At the r2SCAN level, manganese gallium chromium selenide (Mn2GaCr3Se8) (R-3m) (remark: without LO-TO splitting) shows a highest phonon wavenumber at q = 0 (without LO–TO splitting) of 283 cm-1.
According to r2SCAN+rVV10, C16H6O10Ti2 (I4122) (remark: without LO-TO splitting) has a highest phonon wavenumber at q = 0 (without LO–TO splitting) of 3209 cm-1.
According to r2SCAN, MgB2O4 (Pbcn) (remark: without LO-TO splitting) has a highest phonon wavenumber at q = 0 (without LO–TO splitting) of 1595 cm-1.
At the r2SCAN level, α-Sr2V2O7 (remark: without LO-TO splitting) shows a highest phonon wavenumber at q = 0 (without LO–TO splitting) of 948 cm-1.
According to r2SCAN+U, samarium chromium oxide (SmCrO3) (Pnma) (remark: without LO-TO splitting) has a highest phonon wavenumber at q = 0 (without LO–TO splitting) of 714 cm-1.
According to r2SCAN, sodium strontium rhodium hydride (NaSrRhH6) (F-43m) (remark: without LO-TO splitting) has a highest phonon wavenumber at q = 0 (without LO–TO splitting) of 1930 cm-1.
At the PBEsol+U level, V3OF5 (C2/m) (remark: without LO-TO splitting) shows a highest phonon wavenumber at q = 0 (without LO–TO splitting) of 520 cm-1.
At the r2SCAN+rVV10 level, ZnGeSe2 (P3m1) (remark: without LO-TO splitting) shows a highest phonon wavenumber at q = 0 (without LO–TO splitting) of 227 cm-1.
At the r2SCAN+U level, Co3MnTe4 (P-43m) (remark: without LO-TO splitting) shows a highest phonon wavenumber at q = 0 (without LO–TO splitting) of 221 cm-1.
Measurements on NiSi (Pnma) find a highest zone-centre phonon of 398 cm⁻¹ (film, Raman scattering at room temperature). According to r2SCAN, MnP-type NiSi (remark: without LO-TO splitting) has a highest phonon wavenumber at q = 0 (without LO–TO splitting) of 413 cm-1.
At the r2SCAN+U level, iron chromium fluoride (FeCr4F12) (Immm) (remark: has imaginary modes; without LO-TO splitting) shows a highest phonon wavenumber at q = 0 (without LO–TO splitting) of 549 cm-1.
According to r2SCAN, sodium neptunium oxide (Na4NpO5) (I4/m) (remark: without LO-TO splitting) has a highest phonon wavenumber at q = 0 (without LO–TO splitting) of 665 cm-1.
At the r2SCAN+rVV10 level, ZnGa2TeSe3 (P1) (remark: without LO-TO splitting) shows a highest phonon wavenumber at q = 0 (without LO–TO splitting) of 248 cm-1.
According to r2SCAN+U+rVV10, CrOCl (Pmmn) (remark: without LO-TO splitting) has a highest phonon wavenumber at q = 0 (without LO–TO splitting) of 632 cm-1.
According to r2SCAN, La3CrWO6S3 (P63/m) (remark: without LO-TO splitting) has a highest phonon wavenumber at q = 0 (without LO–TO splitting) of 770 cm-1.
According to r2SCAN, the Pd-Zn compound Pd2Zn (Pnma) (remark: without LO-TO splitting) has a highest phonon wavenumber at q = 0 (without LO–TO splitting) of 228 cm-1.